Computed values

Sc2PdCu (P4/mmm), using the Sc2PdAg cell parameters by vdW-DF-cx → density of states within about 0.2 eV of the Fermi level 0.826 states/eV per atom, mean Fermi velocity 4.449 10⁵ m/s
BaY3Pd (Pm-3m) by DFT-HSE06 → density of states within about 0.2 eV of the Fermi level 0.909 states/eV per atom
Sn3S2Se4 (P3m1) by r²SCAN+rVV10 → formation energy -0.5 eV/atom
2H-WS2 (P63/mmc) by GFN1-xTB (tight binding) (remark: doubtful: it relaxed to a cell whose proportions differ from the given one's by over 8%) → volume 17 Å³/atom [lab value: volume = 17.68 Å³/atom (diffraction)]
RbAuC2 (P4/mmm), on the lattice of KAuC2 by DFT-HSE06 → calculated smallest direct gap 3.069 eV
Al4N3P (P3m1) by LDA (VWN) → density of states within about 0.2 eV of the Fermi level 0.051 states/eV per atom
Ba2Sr2P2O (I4/mmm), ε_biax = +2% in the (001) plane by SevenNet-0+D3(BJ) (machine-learned potential) (remark: without LO-TO splitting) → highest zone-center phonon 269 cm-1
In3NAsSb (P3m1), -0.5% [1-100] uniaxial strain by MS2 → density of states within about 0.2 eV of the Fermi level 0.169 states/eV per atom
ScInSb2S6 (R3m) by rVV10 → volume 24 Å³/atom
NbTa3 (Immm), at 8 GPa by PET-OMAD-S (machine-learned potential) (remark: without LO-TO splitting) → highest zone-center phonon 196 cm-1
Fe2Al3Ga (C2), ε_biax = +0.5% in the (001) plane by DFT-PBEsol → lowest optical phonon at the zone centre (negative if imaginary) 110.0 cm⁻¹
SnSSe (I41md), +0.5% [110] uniaxial strain by DFT-PBEsol → energy relative to the unstrained cell 0.084 meV/atom, uniaxial stress, positive in tension 0.219 GPa